Benchmark for B1 LiCl

### Lattice constant a
| source | value | notes |
|---|---|---|
| expt. | 5.1 Å | - |
| BEEF-vdW | 5.149 Å | calculated |
| DFT-PBE | 5.145 Å | calculated |
| DFT-PBEsol | 5.063 Å | calculated |
| r2SCAN+D3 | 5.061 Å | calculated |
| DFT (r2SCAN) | 5.091 Å | calculated |
| r2SCAN+D4 | 5.092 Å | calculated |
| revPBE | 5.246 Å | calculated |
| rVV10 | 5.109 Å | calculated |
| AM05 | 5.121 Å | calculated |
| HSEsol | 5.052 Å | calculated |
| LAK | 5.139 Å | calculated |
| hybrid DFT (HSE06) | 5.113 Å | calculated |
| PBE0 | 5.113 Å | calculated |
| DFT (LDA) | 4.964 Å | calculated |

### LO phonon
| source | value | notes |
|---|---|---|
| expt. | 398 cm⁻¹ | derived from TO frequency and measured dielectric constants, Lyddane-Sachs-Teller relation |
| B3LYP | 380 cm⁻¹ | calculated |
| BLYP | 365 cm⁻¹ | calculated |
| DFT-PBE | 383 cm⁻¹ | calculated |
| PBE+D3 | 408 cm⁻¹ | calculated |
| HSEsol | 408 cm⁻¹ | calculated |
| r2SCANh | 402 cm⁻¹ | calculated |
| r2SCAN+rVV10 | 409 cm⁻¹ | calculated |
| DFT (r2SCAN) | 400 cm⁻¹ | calculated |
| DFT-PBEsol | 400 cm⁻¹ | calculated |
| DFT (LDA) | 412 cm⁻¹ | calculated |
| PBE0 | 397 cm⁻¹ | calculated |
| r2SCAN0 | 407 cm⁻¹ | calculated |
| revPBE+D3 | 421 cm⁻¹ | calculated |
| hybrid DFT (HSE06) | 396 cm⁻¹ | calculated |

### TO phonon
| source | value | notes |
|---|---|---|
| expt. | 191 cm⁻¹ | infrared reflectivity oscillator fit |
| DFT-PBE | 167 cm⁻¹ | calculated |
| LAK | 183 cm⁻¹ | calculated |
| DFT-PBEsol | 206 cm⁻¹ | calculated |
| B3LYP | 134 cm⁻¹ | calculated |
| rev-vdW-DF2 | 197 cm⁻¹ | calculated |
| BEEF-vdW | 168 cm⁻¹ | calculated |
| hybrid DFT (HSE06) | 175 cm⁻¹ | calculated |
| rVV10 | 188 cm⁻¹ | calculated |
| PBE0 | 177 cm⁻¹ | calculated |
| RPBE | 130 cm⁻¹ | calculated |
| revPBE+D3 | 232 cm⁻¹ | calculated |
| r2SCAN0 | 194 cm⁻¹ | calculated |
| BLYP | 116 cm⁻¹ | calculated |
| PET-OMat, harmonic, on a structure that the potential relaxed and DFT didn't | 170 cm⁻¹ | calculated |

### Young's modulus
| source | value | notes |
|---|---|---|
| expt. | 47.97 GPa | NaCl structure, polycrystal, 298 K, Voigt-Reuss-Hill average of single-crystal constants, from single-crystal elastic constants |
| r2SCAN+D3 | 64.4 GPa | calculated |
| PBE0 | 54.7 GPa | calculated |
| vdW-DF-cx | 59.1 GPa | calculated |
| vdW-DF3-opt2 | 59.9 GPa | calculated |
| optB88-vdW | 57.9 GPa | calculated |
| optB86b-vdW | 58.8 GPa | calculated |
| AM05 | 51.5 GPa | calculated |
| r2SCANh | 58.7 GPa | calculated |
| DFT (LDA) | 67.65 GPa | calculated |
| r2SCAN+D4 | 60.7 GPa | calculated |
| DFT (r2SCAN) | 58.3 GPa | calculated |
| SCAN | 61.54 GPa | calculated |
| DFT-PBEsol | 58.38 GPa | calculated |
| hybrid DFT (HSE06) | 54.4 GPa | calculated |

### Bulk modulus
| source | value | notes |
|---|---|---|
| expt. | 35.4 GPa | 4.2 K |
| PET-MAD-S 1.6 (machine-learned potential) | 35.17 GPa | calculated |
| B3LYP | 31.6 GPa | calculated |
| r2SCAN, Reuss's bound at 300 K | 28.9 GPa | calculated |
| PET-OMAD, Reuss's bound at 300 K, on a structure that the potential relaxed and DFT didn't | 25.8 GPa | calculated |
| DFT (LDA) | 41.03 GPa | calculated |
| DFT (r2SCAN) | 35 GPa | calculated |
| PBEsol+SOC | 35.29 GPa | calculated |
| SCAN | 37.18 GPa | calculated |
| BLYP | 29 GPa | calculated |
| r2SCAN0 | 35.8 GPa | calculated |
| DFT-PBE | 31.9 GPa | calculated |
| r2SCAN+rVV10 | 37 GPa | calculated |
| DFT-PBEsol | 35.19 GPa | calculated |
| PBE0 | 33.8 GPa | calculated |

### Cohesive energy
| source | value | notes |
|---|---|---|
| expt. | 3.42 eV per atom | NaCl structure |
| expt. | 3.59 eV per atom | with the zero-point energy taken out |
| expt. | 164.8 kcal/mol, or 3.573 eV per atom | - |
| expt. | 3.58 eV per atom | NaCl type |
| DFT (r2SCAN) | 3.51 eV/atom | calculated |
| the RPA on formation and cohesion (on r2SCAN's orbitals) | 3.39 eV/atom | calculated |
| AFQMC, on the r2SCAN structure | 3.63 eV/atom | calculated |
| DFT-PBE | 3.37 eV/atom | calculated |
| r2SCAN+rVV10 | 3.59 eV/atom | calculated |
| RPA, on the r2SCAN structure | 3.39 eV/atom | calculated |
| diffusion Monte Carlo, on the r2SCAN structure | 3.58 eV/atom | calculated |